tetragonal Hg3SeTe2 (space group I-4m2, no. 119), -2.25% uniaxial strain parallel to [100] | BEEF-vdW (remark: without LO-TO splitting) | top optical phonon: 135 cm-1
tetragonal BaPdSiGe2 (space group I4mm, no. 107) | PBEsol | elastic constant C33: 134.7 GPa | elastic constant C44: 53.00 GPa | Drude plasma energy (mean over directions): 5.129 eV | Drude plasma energy (in the basal plane): 5.532 eV | Drude plasma energy (along c): 4.207 eV | resistivity times mean free path, ρλ (mean over directions): 14.89 10⁻¹⁶ Ω m²
orthorhombic Zr2NiP (space group Amm2, no. 38) | PBEsol+DMFT | computed band gap: 0.0 eV
orthorhombic TaNb3Ni2 (space group Amm2, no. 38), -1.6% (100) biaxial strain | HISS | density of states within about 0.2 eV of the Fermi level: 0.597 states/eV per atom | energy relative to the unstrained cell: 4.426 meV/atom | mean in-plane stress, positive in tension: -2.591 GPa
tetragonal MgZr2Cu (space group P4mm, no. 99) | r2SCAN | volume: 20 Å³/atom
tetragonal SrMg2Sn2 (space group I4/mmm, no. 139) | LAK | density of states within about 0.2 eV of the Fermi level: 0.302 states/eV per atom
HfO2 (space group Pca21), +2% biaxial strain in the (100) plane | r2SCAN | longest distance from Hf to its first shell of neighbours: 2.263 Å | strain normal to the (100) plane: -1.306 %
trigonal Bi4P2Se3 (space group P-3m1, no. 164) | DSH | computed band gap: 0.5 eV
SrZrPd2 (space group P4/mmm), -0.5% biaxial strain in the (001) plane | PBEsol+SOC | computed band gap: 0.0 eV
trigonal InGaSe2 (space group P3m1, no. 156), at 2 gigapascals | HSE06+D3 | lowest optical phonon at the zone centre (negative if imaginary): 22.49 cm⁻¹
PdTe2 (space group P-3m1) | r2SCAN+SOC | computed band gap: 0.0 eV; vs lab value: band gap = 0 eV (a metal, no gap)
tetragonal HgPbSe2 (space group P-4m2, no. 115), +1% (110) biaxial strain | PBEsol | energy relative to the unstrained cell: 0.376 meV/atom | mean in-plane stress, positive in tension: 0.178 GPa
tetragonal AgMgSn (space group I4mm, no. 107) | LDA (remark: doubtful) | density of states within about 0.2 eV of the Fermi level: 0.347 states/eV per atom | mean Fermi velocity: 10.65 10⁵ m/s
tetragonal Ti2CuAl8 (space group P4/mmm, no. 123) | PBEsol | elastic constant C33: 162.3 GPa | elastic constant C44: 62.24 GPa | Poisson's ratio (Hill average): 0.272 | longitudinal speed of sound in a polycrystal: 7.158 km/s | transverse speed of sound in a polycrystal: 4.009 km/s | elastic Debye temperature: 532.9 K
tetragonal Hf4CoAl (space group I422, no. 97) | r2SCAN | density of states within about 0.2 eV of the Fermi level: 0.896 states/eV per atom | shear modulus (Hill average): 35.70 GPa | Young's modulus (Hill average): 98.00 GPa | elastic constant C11: 179.8 GPa | elastic constant C12: 118.7 GPa | elastic constant C13: 99.33 GPa
trigonal Sn2Sb2Te5 (space group P-3m1, no. 164) | r2SCAN+rVV10 | hole mass (harmonic mean over directions): 0.109 m_e